According to GGA-PBE, Ca$_5$(BO$_3$)$_3$F [#8] has a lattice constant a of 8.182 Å, a lattice constant b of 16.205 Å, a lattice constant c of 3.567 Å and a cell angle β of 100.79 degrees. Experiment gives Ca5(BO3)3F (Cm) a = 8.129, b = 16.051, c = 3.539 Å (diffraction structure determination, on the paper's own axes). At the optB88-vdW level, mullite-type BiMn$_2$O$_5$ shows a lattice constant a of 7.518 Å, a lattice constant b of 8.614 Å and a lattice constant c of 5.751 Å. In the lab, it shows a = 7.53, b = 8.528, c = 5.754 Å (orthorhombic Pbam, phase P1 (magnetic ground state), 10 K, synchrotron powder XRD, on the paper's own axes). At the revPBE+D3 level, CsCl-type YRh shows a lattice constant a of 3.376 Å. Experimentally, it has a = 3.41 Å (CsCl type, 298 K). According to r2SCAN+D4, rutile SnO$_2$ [#136] has a lattice constant a of 4.748 Å and a lattice constant c of 3.197 Å. As measured, it has a = 4.74 Å. At the GGA-PBE level, rutile-type MgH$_2$ shows a lattice constant a of 4.518 Å and a lattice constant c of 3.012 Å. In experiments on it, a = 4.503, c = 3.012 Å (α, rutile type). According to PBE0, NaBa$_4$Sb$_3$O$_{12}$ [#229] has a lattice constant a of 8.285 Å. As measured, it has a = 8.278 Å (298 K, diffraction). According to optB86b-vdW, Ba$_2$InSbSe$_5$ [#36] has a lattice constant a of 4.316 Å, a lattice constant b of 19.011 Å and a lattice constant c of 13.104 Å. When it is measured, a = 4.305, b = 18.968, c = 13.034 Å (153 K, diffraction, on the paper's own axes). At the revTPSS level, KCl shows a lattice constant a of 6.364 Å. Experiment gives KCl (Fm-3m) a = 6.29 Å (300 K). According to revTPSS, RuO$_2$ [#205] has a lattice constant a of 4.846 Å. In the lab, it shows a = 4.859 Å (time-of-flight neutron powder diffraction). At the r2SCAN+rVV10 level, Cr3Si-type Nb$_3$Al shows a lattice constant a of 5.172 Å. Experiment gives Nb3Al (Pm-3n) a = 5.187 Å (A15, pressed powder fired in helium). According to r2SCAN-L, tetragonal BaC2 [I4/mmm] has a lattice constant a of 4.353 Å and a lattice constant c of 7.207 Å. Measurements on it find a = 4.39, c = 7.04 Å (tetragonal CaC2 type). According to AM05, AuIn2 [Fm-3m] has a lattice constant a of 6.540 Å. In the lab, it shows a = 6.51 Å (CaF2 type). At the B3LYP level, Ba$_2$YGaTe$_5$ [#36] shows a lattice constant a of 4.545 Å, a lattice constant b of 21.025 Å and a lattice constant c of 14.538 Å. In the lab, it shows a = 4.441, b = 20.035, c = 14.053 Å (153 K, diffraction, on the paper's own axes). According to revPBE, antifluorite K$_2$O has a lattice constant a of 6.608 Å. Measurements on it find a = 6.45 Å (anti-fluorite, 298 K). According to r²SCAN, Li$_2$GeO$_3$ [#36] has a lattice constant a of 9.583 Å, a lattice constant b of 5.449 Å and a lattice constant c of 4.852 Å. In the lab, Li2GeO3 (Cmc21) shows a = 9.634, b = 5.481, c = 4.843 Å (diffraction, on the paper's own axes). According to optB86b-vdW, NaH$_3$Se$_2$O$_6$ [#14] has a lattice constant a of 5.766 Å, a lattice constant b of 4.770 Å, a lattice constant c of 11.608 Å and a cell angle β of 118.59 degrees.